Computed values

| Formula | Symmetry | System | Method | Volume per atom [Å³ per atom] | expt. |
|---|---|---|---|---|---|
| Al0.25Ga0.75N | P63mc | random alloy | DFT-r2SCAN | 11.1 | - |
| V0.25Fe1.75O3 | #167 | chemically disordered alloy | r2SCAN+U | 10.1 | - |
| Ba3Ta1.25Nb3.75O15 | #127 | chemically disordered alloy | DFT-r2SCAN | 13.8 | - |
| PuIBr | #12 | - | r2SCAN+rVV10 | 34.7 | - |
| BaNiO2 | Cmcm | - | DFT-r2SCAN | 15.7 | volume 15.66 Å³/atom (diffraction) |
| Co1.5Rh0.5MnAl | #225 | chemically disordered alloy | DFT-r2SCAN | 12.0 | - |
| Mg2.625Sn0.375N2 | #206 | chemically disordered alloy | DFT-r2SCAN | 13.0 | - |
| Sr0.5Ba1.5Ti6O13 | C2/m | random alloy | r2SCAN+U | 12.7 | - |